DFT results

Task: estimate the r²SCAN result for SnPtS₃Se (Cm).
Answer: calculated minimum direct band gap 1.575 eV

Task: estimate the HSE12s+SOC result for a sheet of Hf2ZrS4Te2 (C2/m) (2 layers).
Answer: calculated minimum direct band gap 0.665 eV

Q: What does HISS give for the (112̄0) face of Cd₄HgSTe₄ (R3m) (9.0-Å-thick slab)?
A: The calculated minimum direct band gap is 2.214 eV.

Task: estimate the GGA-PBEsol result for the (112̄0) face of MgCN₂ (R3̄m) (9.8-Å-thick slab).
Answer: calculated minimum direct band gap 3.666 eV

Task: estimate the HSEsol result for SrGeF₆ (R3̄m).
Answer: calculated minimum direct band gap 8.130 eV and directionally averaged hole effective mass (harmonic mean) 2.728 m_0

Q: What does HSE give for Mg2Cd2S3Te (R3m)?
A: The calculated minimum direct band gap is 1.392 eV.

Q: What does HSE give for the (100) surface of K3F2Br (Immm) (12.8 Å film)?
A: The calculated minimum direct band gap is 4.804 eV.

Task: estimate the LDA result for a free-standing 2D crystal of Bi₂Sb₄SeTe₈ (C2/m) (2L).
Answer: calculated minimum direct band gap 0.470 eV

Q: What does HISS+SOC give for the (110) face of Cs₂Zn₂STe₂ (C2/m) (12.4-Å-thick slab)?
A: The calculated minimum direct band gap is 3.096 eV.

Task: estimate the HSE result for the (100) face of scandium indium aluminum nitride ScIn₂AlN₄ (I4̄) (12.0-Å-thick slab).
Answer: calculated minimum direct band gap 0.814 eV

Q: What does HSE give for a free-standing 2D crystal of hafnium tin platinum sulfide HfSnPtS₆ (P312) (4L) (remark: doubtful: the cell may not be fully relaxed)?
A: The calculated minimum direct band gap is 2.386 eV.

Q: What does HSE12 give for RaCoO₆At (P312)?
A: The calculated minimum direct band gap is 3.507 eV and the directionally averaged hole effective mass (harmonic mean) is 2.997 m_0.

Experimentally, Cd0.6Mg0.4Te (alloy, F-43m) has a band gap of 2.35 eV (film, 5 K).
Task: estimate the HSE result for the (100) face of magnesium cadmium telluride Mg₂Cd₃Te₅ (I4̄m2) (4.6-Å-thick slab).
Answer: calculated minimum direct band gap 3.005 eV

Task: estimate the rVV10 result for a free-standing 2D crystal of MoSeTe (Imm2) (2L).
Answer: calculated minimum direct band gap 1.028 eV

Q: What does HSE give for the (112̄0) face of strontium nickel copper phosphide Sr₂NiCuP₂ (P6̄m2) (4.0-Å-thick slab) (remark: doubtful)?
A: The calculated minimum direct band gap is 0.721 eV.

Q: What does GGA-PBEsol give for a (010)-oriented film of lithium thallium chloride Li₂TlCl₃ (roughly 8 angstroms thick, using the ordered phase's crystallographic axes)?
A: The calculated minimum direct band gap is 3.373 eV.